[DFT-PBEsol] Cr3TaCN3 (P3m1), Si_C, 1 out of 4: substitution energy = 2.5 eV
[PBE+D4] Cd2BiSbGa2S8 (C2) (remark: doubtful): CBM effective mass = 0.52 mₑ
[DFT-r2SCAN] ordered Hf0.5Zr0.5GeO4 (C2), F_i^0, 24-atom supercell: total spin magnetic moment of the cell = 1 μ_B, largest atomic spin magnetic moment = 0.262 μ_B
[DFT-PBE] (110)-oriented ordered PbSn2Se1.5Te1.5 surface (P2/m), t_film = 3.8 Å: IP = 4.4 eV
[DFT-HSE06] (110)-oriented YSc2N3 surface (I4/mmm), t_film = 4.6 Å: computed Eg^dir = 1.408 eV
[PBE+D4] GaAl2AsSb2 (P1), neutral Ga interstitial, 24-atom cell: computed energy separation between the highest filled and lowest empty states = 0.000 eV
[revTPSS] NbMoSSe3 (P3m1) (remark: doubtful): electronic density of states near the Fermi level (within about 0.4 eV) = 0.402 states/eV per atom
[DFT-r2SCAN] galena (PbS) (Fm-3m): atomic volume = 27 Å³ per atom [expt.: volume = 25.98 Å³/atom (200 K, diffraction)]
[DFT-PBEsol] nickel orthotitanate (Ni2TiO4) (Fd-3m): lattice constant a = 8.267 angstrom, theoretical density = 5.391 g/cm^3, average nearest-neighbour interatomic distance = 1.900 angstrom, average distance from Ni to its 6 nearest neighbors = 2.035 angstrom
[PET-OMAD-S (machine-learned potential)] Pd2HgCoO4 (C2/m), (100) surface, 17.7 Å film: surface energy σ = 1.7 J/m²
[DFT (LDA)] Cu2OSe (C2), P_Se, 1 out of 8: electronic density of states near the Fermi level (within about 0.4 eV) = 0.382 states/eV per atom
[rVV10] Mo2SBr2 (Cmcm): computed widest DOS gap near the Fermi level EF = 0.957 eV, computed energy separation between the highest filled and lowest empty states = 0.957 eV [expt.: band gap = 1.64 eV (292 K, scanning tunnelling spectroscopy)]